Q: What does r2SCAN+rVV10 give for InPtAl5 (P4/mmm)?
A: The formation energy per atom is -0.2 eV/atom.

Task: estimate the PET-OMat-S (machine-learned potential) result for tetragonal SnS2 (I4/mcm, #140).
Answer: formation energy per atom -0.2 eV/atom
When SnS2 (trigonal, P-3m1) is measured, the formation enthalpy is -168 kJ/mol.

Task: estimate the PBEsol result for Mo2GaC MAX phase (-1% (0001) biaxial strain) (remark: without LO-TO splitting).
Answer: highest optical phonon frequency at Γ 654 cm⁻¹

Task: estimate the MS0 result for hexagonal ZrPtIn (P63/mmc, #194).
Answer: near-Fermi-level density of states (DOS, window half-width ≈ 0.2 eV) 0.434 states/eV per atom

Q: What does MACE-MPA-0 (machine-learned potential) give for tetragonal Mg2PbGeAs4 (I-4, #82)?
A: The bulk modulus B0 is 47 GPa.

Task: estimate the HSE06 result for monoclinic Y2O3 (C2/m) (+2.25% shear strain between [100] and [010]).
Answer: calculated min. direct gap 5.814 eV
Experimentally, unstrained Y2O3 (Ia-3) has a band gap of 5.5 eV.

Task: estimate the optB86b-vdW result for rock salt CaO ([110], [001] shear strain component = +1.5%).
Answer: strain energy per atom 0.727 meV per atom and stress in shear 1.129 GPa

Task: estimate the revTPSS result for GeSi2 (Imma) (+1% uniaxial strain along [010]).
Answer: strain energy per atom 0.942 meV per atom and longitudinal stress in uniaxial tension (+) or compression (−) 1.450 GPa

Task: estimate the PET-OMAD-S (machine-learned potential) result for orthorhombic Sc2Ni2Ge (Immm, #71) (+1% (010) biaxial strain).
Answer: V/N 16 Å³/atom

Task: estimate the r2SCAN result for trigonal Sr2CaSe3 (P-3m1, #164).
Answer: formation energy per atom -2.3 eV/atom

Q: What does PBEsol give for tetragonal Li2O (P42/mnm, #136) (-0.75% uniaxial deformation along [100]) (remark: without LO-TO splitting)?
A: The highest optical phonon frequency at Γ is 696 cm⁻¹.
In experiments on unstrained Li2O (antifluorite, Fm-3m), the highest zone-centre phonon is 520 cm⁻¹ (powder, Raman spectroscopy).

Q: What does HSE06 give for VMo3N4 (P-3m1)?
A: The calculated band gap is 0.0 eV.

Task: estimate the PBEsol result for 33R-SiC (under biaxial strain of +3% in the (0001) plane, other dimensions fixed).
Answer: calculated band gap 1.7 eV
Measurements on unstrained SiC (33R, R3m) find a band gap of 3.0 eV (4.2 K).

Q: What does PBEsol give for rhombohedral KNa2BiBr6 (R3, #146)?
A: The bulk modulus B0 is 15 GPa.

Q: What does HSE06 give for trigonal ScGaWO6 (P-31c, #163)?
A: The calculated min. direct gap is 4.109 eV.

Task: estimate the SevenNet-0 (machine-learned potential) result for monoclinic ordered Na0.5Rb0.5BiS2 (C2, #5).
Answer: V/N 30 Å³/atom